Simulation summary

Na6Si2O7 (space group P2/c), -1% biaxial strain in the (001) plane by GW (G0W0@r²SCAN) → calculated minimum direct band gap 6.212 eV
ordered CdS₀.₂₅Se₀.₅Te₀.₂₅ (space group Amm2) by TASK → calculated minimum direct band gap 1.514 eV
ordered In₀.₇₅Ga₀.₂₅Se (space group R3m), +1% biaxial strain in the (0001) plane by HSE06+D3 → calculated minimum direct band gap 1.012 eV, strain energy per atom 1.328 meV per atom, ⟨σ_∥⟩ (tension positive) 0.807 GPa
sulvanite-type Cu₃VSe₄, started as Cmm2 by HSE12s → calculated minimum direct band gap 2.011 eV
C1 Cu1 N1 O1 (space group Cmcm), at 8 GPa by GLLB-SC → calculated minimum direct band gap 3.000 eV
ordered NaGaAs₀.₇₅P₀.₂₅ (space group P1) by sX-LDA → calculated minimum direct band gap 0.762 eV
SrLaCuS3 (space group Cmcm), +0.8% uniaxial strain along [010] by HSE06 → calculated minimum direct band gap 2.566 eV [measured: unstrained SrLaCuS3 (alloy, Pnma): band gap 1.86 eV (diffuse reflectance)]
Ag2 F14 Zn1 Zr2 (space group C2/m) by WC → calculated minimum direct band gap 0.806 eV